trigonal ordered Na₀.₅Li₀.₅MgPdH₃ (P3̄m1) / DFT (PBE) / calculated energy band gap: 0.00 eV
trigonal ordered Ga₀.₅Al₀.₅N (P3m1), -2.25% uniaxial strain along [11-20], other dimensions held / HSE06@PBE / calculated E_g (direct): 4.455 eV
tetragonal ordered Hg₀.₈Zn₀.₂Se (I4̄m2) / PET-MAD-S 1.6 (machine-learned potential) / V/N: 28.2 Å3/atom
GeSiO4 (Cmmm), +1.2% uniaxial strain along [100] / SevenNet-l3i5 (machine-learned potential) / ΔE vs. the undeformed cell: 1.783 meV/atom / longitudinal stress in uniaxial tension (+) or compression (−): 5.354 GPa
HfNbSe₄, 2D sheet / DFT (PBEsol) (remark: doubtful) / density of states within about 0.2 eV of the Fermi energy: 0.428 states/eV per atom
GaAl5P3Sb3 (Cm) / PET-OMat-S (machine-learned potential) / Debye temperature from elastic wave velocities: 332.2 K
rhombohedral YFO (R3̄) / HSE06 hybrid DFT / calculated E_g (direct): 3.490 eV / maximum atom-resolved spin moment: 4.134 μ_B; vs lab value: YFeO3 (Pnma): band gap 2.58 eV
Sn4SSe2Te (Pmmm), on the lattice of Pb4SSe2Te / DFT-LDA / calculated energy band gap: 0.00 eV
monoclinic ordered GeS₀.₁₂₅Se₀.₈₇₅ (Cm) / rev-vdW-DF2 / V/N: 23.1 Å3/atom
orthorhombic W₂MoO₉ (Cmmm) / PET-OMAD-S (machine-learned potential) / minimum optical phonon frequency ω_min at the Γ point (imaginary modes negative): -308.2 cm⁻¹
monoclinic ordered Si₀.₅Ge₀.₅ (Cm), +4.5% shear strain between [010] and [001] / DFT (PBE) (remark: doubtful: the gap is so narrow that the bands may be inverted) / harmonic average of the effective mass of holes over crystal directions: 0.130 m0
rhombohedral ordered InP₀.₅As₀.₅ (R3m) / HSE03 / calculated E_g (direct): 0.422 eV
cubic AgPb (Pm3̄m) / DFT (PBE) / V/N: 24.5 Å3/atom
BaCaF4 (R-3m), +2% biaxial strain in the (0001) plane / DFT (PBE) / ε_⊥ (normal to the (0001) plane): -1.710 %
Sn4S2TeSe (Pm) / mBJ / harmonic average of the effective mass of holes over crystal directions: 0.402 m0
monoclinic HfO2 (P21/c), at 3 GPa / SevenNet-l3i5 (machine-learned potential) / V/N: 11.5 Å3/atom; vs lab value: HfO2 (P21/c) at ambient pressure: volume 11.53 Å³/atom (diffraction)
rhombohedral ordered Ge₀.₁₂₅Si₀.₈₇₅ (R3m), -1.5% biaxial strain in the (0001) plane / Tersoff (force field) / ΔE vs. the undeformed cell: 6.153 meV/atom / mean biaxial stress (tension positive): -3.281 GPa
monoclinic In₂GeSiO₇ (Cm), +1.5% uniaxial strain along [100] / PBE+D3(BJ) (remark: doubtful) / harmonic average of the effective mass of holes over crystal directions: 2.331 m0
hexagonal germanium(II) sulfide (P6̄m2) / AM05 / density of states within about 0.2 eV of the Fermi energy: 0.302 states/eV per atom / mean carrier speed at the Fermi energy: 7.423 10⁵ m/s
monoclinic ZrPtSe₄ (P2/c), +1% biaxial strain in the (100) plane / HSE06@PBE / calculated E_g (direct): 0.791 eV
NbOBrI, 2D sheet / DFT (PBEsol) / ionization potential (IP): 5.22 eV
rhombohedral calcium titanium trioxide (R3m) / DFT (PBEsol) / V/N: 11.6 Å3/atom; vs lab value: CaTiO3 (Pnma): volume 11.18 Å³/atom (diffraction)
orthorhombic Ag₆AlSb (Pmm2), +1% uniaxial strain along [010] / DFT (PBE) / V/N: 18.6 Å3/atom
Cd2Hg2ZnTe5 (Imm2) / PET-OMat-S (machine-learned potential) / G_Hill: 15.07 GPa / Hill-averaged Young's modulus: 39.48 GPa / ν_VRH: 0.310 / polycrystalline longitudinal sound velocity: 2.950 km/s / polycrystalline shear wave velocity: 1.549 km/s / Debye temperature from elastic wave velocities: 157.4 K